DFT results

Formula & Space group & Case & Functional & Remark & net magnetic moment μ [Bohr magnetons per atom] & lab value \\
\hline
Fe-Ir-Cu compound FeIr$_6$Cu & P4/mmm & -1.2% uniaxial strain parallel to [110] & DFT-PBEsol & - & 0.35 & - \\
MnCN$_2$ & P6$_3$/mmc & - & PBEsol+SOC & not the ground state & 1.25 & - \\
Ti-Mn-Fe compound Ti$_2$MnFe & P4/mmm & P4/mmm-ordered, unlike-pair fraction 33% & DFT-PBEsol & - & 0.14 & - \\
Ni & Fm-3m & -0.75% uniaxial strain along [111] & vdW-DF-cx & - & 0.62 & unstrained Ni (Fm-3m): saturation moment per atom 0.605 μB \\
Ni-Au compound Ni$_3$Au & P6$_3$/mmc & in the unit cell of Ni$_3$In & DFT-PBEsol & - & 0.39 & unstrained Ni0.75Au0.25 (alloy, Fm-3m): saturation moment per atom 0.32 μB (quenched solid solution, from saturation magnetisation extrapolated to 0 K) \\
Mn-Fe-Co compound Mn$_3$Fe$_2$Co & Pm & - & DFT-PBEsol & - & 1.45 & - \\
Ba3FeSn2O9 & P-3m1 & at 5 GPa & DFT-PBEsol & - & 0.27 & - \\
MnFe2Si3 & Cmmm & - & DFT (r2SCAN) & - & 0.84 & - \\
Cr-Pt-Cd compound CrPt$_2$Cd & P4/mmm & -2.4% uniaxial strain parallel to [110] & DFT-PBEsol & - & 0.00 & - \\
cubic perovskite SrFeO3 & Pm-3m & +1% biaxial strain in the (001) plane & DFT (r2SCAN) & - & 0.79 & unstrained SrFeO3 (Pm-3m): saturation moment per atom 0.7 μB (in a saturating field, 4 K, pulsed-field magnetization along [111]) \\
Fe-Co-Pt compound FeCoPt & P6$_3$/mmc & under 4.5 GPa & mBEEF & - & 1.70 & - \\
Nb-Co-Ni-Al compound NbCoNiAl & F-43m & - & DFT-PBEsol & doubtful & 0.13 & - \\
Mn$_2$SiGe & P2$_1$ & (001) in-plane biaxial strain of -1.6% & DFT (r2SCAN) & - & 1.04 & unstrained MnSi0.5Ge0.5 (alloy, B20 cubic chiral, P213): saturation moment per atom 0.5 μB (high-field magnetization) \\
tantalum osmium silver oxide (TaOsAgO$_6$) & P312 & +2% biaxial strain in (0001), no Poisson relaxation & DFT-PBEsol & - & 0.20 & - \\
Cr-Ir compound Cr$_5$Ir & P4/mmm & -3% biaxial strain in (100), no Poisson relaxation & DFT-PBEsol & - & 0.00 & - \\
Pt-Ni compound Pt$_5$Ni$_3$ & Cmmm & ferromagnetic (100) planes stacked antiferromagnetically & DFT (r2SCAN) & - & 0.00 & - \\
RuGaO4 & P21/c & - & DFT-PBEsol & - & 0.11 & - \\
Ru-Rh-Co compound Ru$_5$RhCo$_{10}$ & C222 & - & DFT (r2SCAN) & doubtful & 1.43 & - \\
Co-Ni-Pt-Al compound Co$_2$Ni$_3$Pt$_3$Al$_4$ & Pm & - & DFT (r2SCAN) & - & 0.34 & - \\
Mn$_6$CN$_2$ & P-31m & - & hybrid DFT (HSE06) & - & 2.89 & - \\
niobium titanium oxide (NbTi$_2$O$_6$) & P-31m & - & TPSS & - & 0.09 & - \\
FeAgO4 & I-4 & - & hybrid DFT (HSE06) & - & 0.17 & - \\
gadolinium zirconium oxide (Gd$_2$Zr$_2$O$_7$) & C2/m & - & hybrid DFT (HSE06) & - & 1.27 & - \\
Fe4CoNi3B4 & Amm2 & - & DFT-PBEsol & - & 0.67 & - \\
iron telluride (Fe$_2$Te) & C2/m & - & SCAN+rVV10 & - & 1.76 & - \\
Ba2RuNbO6 & P4/mmm & P4/mmm order with 33% unlike pairs & hybrid DFT (HSE06) & - & 0.11 & - \\
Ti-Co-Al compound Ti$_2$CoAl$_3$ & P6$_3$/mmc & - & DFT-PBEsol & - & 0.28 & - \\
La-Fe-Al compound LaFe$_4$Al$_8$ & I4/mmm & ferromagnetic (110) planes stacked antiferromagnetically & DFT (LDA) & - & 0.00 & - \\
Hf2SnV2Se10 & P-3m1 & - & hybrid DFT (HSE06) & - & 0.13 & - \\
Co-Pd compound Co$_7$Pd & P-6m2 & (10-10) in-plane biaxial strain of +0.5% & DFT (r2SCAN) & - & 1.62 & - \\
Zr$_2$CrWTa$_4$C$_8$ & P-1 & +3% biaxial strain in (001), no Poisson relaxation & DFT-PBEsol & - & 0.12 & - \\
HfVS2Se2 & P-3m1 & - & r2SCAN+rVV10 & - & 0.17 & - \\